First-principles data

ordered Cs0.4Li0.6At [C2/m] was studied in hybrid DFT (HSE06) (remark: without LO-TO splitting), where its highest zone-center phonon equals 288 cm⁻¹.
La5C [R-3m] was studied in rVV10, where its formation energy equals -0.05 eV per atom.
Al2Sn2Se3S [Fmm2] (-4.5% strain applied along the [010] axis) was studied in HISS, where its calculated band gap equals 0.00 eV.
Within DFT (r2SCAN), ZnTiGa2 [P4/mmm] (at the lattice parameters of MgTiGa2) is found to have a mean distance to the nearest neighbour of 2.819 Å and a mean distance from the Zn site to its 12 nearest neighbours of 2.840 Å.
Within AM05, Sc2AgAl [P4/mmm] is found to have a formation energy of -0.37 eV per atom.
Within DFT (r2SCAN), RbBr2 [C2/m] is found to have a volume of 41.3 Å³ per atom.
CaHgF4 [P4/mmm] was studied in hybrid DFT (HSE06), where its formation energy equals -2.79 eV per atom.
Ca2Os2Ge2C [C2/m] was studied in hybrid DFT (HSE06), where its density of states within about 0.4 eV of the Fermi level equals 0.268 states/eV per atom.
Within hybrid DFT (HSE06), Ba3PdAs4 [Immm] (remark: doubtful) is found to have a calculated band gap of 0.37 eV.
Within DFT (r2SCAN), CaHgBr2 [R-3m] (at the lattice parameters of CaHgI2) (remark: without LO-TO splitting) is found to have a highest zone-center phonon of 200 cm⁻¹.
Experiment gives unstrained WS2 (P63/mmc) a smallest direct gap of 1.97 eV (spectroscopic ellipsometry). Within HSE06+D3(BJ), 2H-tungsten disulfide [P63/mmc] (uniaxially strained by +2% along [1-100], zero transverse strain) is found to have a calculated smallest direct gap of 2.096 eV.
Within PET-OMAD-S (machine-learned potential), NbSi [Pnma] is found to have a volume of 15.1 Å³ per atom.
Cd3Zn2S3Se2 [R3m] was studied in DFT-PBEsol, where its elastic Debye temperature equals 237.3 K.
Within DFT-PBEsol, CaB2HfO6 [R-3c] (-3.6% biaxial strain in the (0001) plane) (remark: without LO-TO splitting) is found to have a highest zone-center phonon of 1278 cm⁻¹.
Within PET-OMat-S (machine-learned potential), YTaGe [P4/nmm] is found to have a shear modulus (Hill average) of 31.24 GPa, a Young's modulus (Hill average) of 84.69 GPa, an elastic constant C11 of 121.9 GPa, an elastic constant C12 of 117.6 GPa, an elastic constant C13 of 58.10 GPa and an elastic constant C33 of 168.7 GPa.
H3SBr [R3m] (-3% uniaxial strain along [1-100]) was studied in rVV10 (remark: doubtful: it relaxed to a cell whose proportions differ from the given one's by over 8%; without LO-TO splitting), where its highest zone-center phonon equals 2129 cm⁻¹.
MgCd3S3Se [P3m1] (+2.4% biaxial strain in the (0001) plane, other dimensions held) was studied in r2SCAN+D4, where its mean electronic relative permittivity equals 5.164 and its long-wavelength refractive index (mean over directions) equals 2.272.
AuTe2S [Cm] was studied in r2SCAN+SOC, where its volume equals 27.2 Å³ per atom.
PbPdPt2O6 [Cmmm] was studied in DFT (r2SCAN) (remark: without LO-TO splitting), where its highest zone-center phonon equals 652 cm⁻¹.
HfNb5Pd2 [Immm] was studied in OFR2, where its density of states within about 0.2 eV of the Fermi level equals 1.029 states/eV per atom.
Within DFT-PBEsol, Sr2Lu2Cu2Se3S3 [Cm] (remark: without LO-TO splitting) is found to have a highest zone-center phonon of 287 cm⁻¹.
B5P2AsBi2 [C2] was studied in optPBE-vdW, where its formation energy equals 0.23 eV per atom.
Within LMBJ, Ca3ZnO4 [Pm] is found to have a calculated smallest direct gap of 4.900 eV.
Within PET-OMat-S (machine-learned potential), In5As4Sb [I-4] is found to have a lowest optical phonon at the zone centre (negative if imaginary) of 53.56 cm⁻¹.